α-lithium nitride was studied in r2SCAN, where its V/N equals 11.0 A^3/atom. In the lab, it shows a volume of 11.36 Å³/atom (diffraction).

chromium tetraphosphide in C2/c was studied in r2SCAN+rVV10, where its unit cell dimension a equals 5.179 Å, its length of lattice vector b equals 10.811 Å, its c-axis length equals 5.880 Å and its beta equals 111.05 degrees. In experiments on CrP4 (C2/c), a = 5.192, b = 10.761, c = 5.77 Å (powder X-ray diffraction, on the paper's own axes).

monoclinic gallium(III) sulfide was studied in r2SCAN, where its energy required to separate the solid into free neutral atoms equals 3.72 eV/atom. Measurements on it find a cohesive energy of 3.92 eV per atom (heats of formation).

SnGeS3 in P21/c was studied in HSE06, where its unit cell dimension a equals 7.855 Å, its length of lattice vector b equals 10.740 Å, its c-axis length equals 6.847 Å and its beta equals 105.64 degrees. In the lab, it shows b = 10.22, c = 6.873 Å (on the paper's own axes).

Within MS2, alpha-cesium chloride in Pm-3m is found to have an isotropic shear modulus of 10.1 GPa, an E_iso of 25.3 GPa, a ν_iso of 0.257, a stiffness matrix element C11 of 36.1 GPa, a stiffness matrix element C12 of 7.9 GPa and a stiffness matrix element C13 of 7.9 GPa. Experimentally, it has a shear modulus of 10.03 GPa (CsCl type, 298 K, Hill average from single-crystal constants, ultrasonic pulse), a Young's modulus of 25 GPa, a Poisson's ratio of 0.27 (cubic, 293 K, polycrystal average from single-crystal data), a C11 of 36.4 GPa (cubic, 298 K) and a C12 of 9.2 GPa (cesium chloride).

Within HSE06+D3, sulvanite Cu₃VS₄ is found to have a unit cell dimension a of 5.315 Å. When it is measured, a = 5.391 Å (X-ray diffraction).

Ba₂V₄Te₃O₁₈ in C2/c was studied in HSE06+D3, where its calculated energy gap equals 4.24 eV.

B2 ScCu in Pm-3m was studied in vdW-DF2, where its V/N equals 18.2 A^3/atom. In the lab, it shows a volume of 17.26 Å³/atom (diffraction).

PrNi in Cmcm was studied in LDA, where its ΔEf equals -0.26 eV/atom. Experimentally, it has a formation enthalpy of -56.2 kJ/mol (CrB type).

pyrope (Mg₃Al₂Si₃O₁₂) was studied in HSE06+D3, where its unit cell dimension a equals 11.353 Å. Measurements on it find a = 11.457 Å (diffraction).

Within optB86b-vdW, L12 Pd₃Pb is found to have a unit cell dimension a of 4.074 Å. Experimentally, it has a = 4.036 Å (single crystal, powder X-ray diffraction).

Ba2CoWO6 in Fm-3m was studied in PBE+U, where its V/N equals 13.8 A^3/atom. In experiments on it, the volume is 13.30 Å³/atom (diffraction).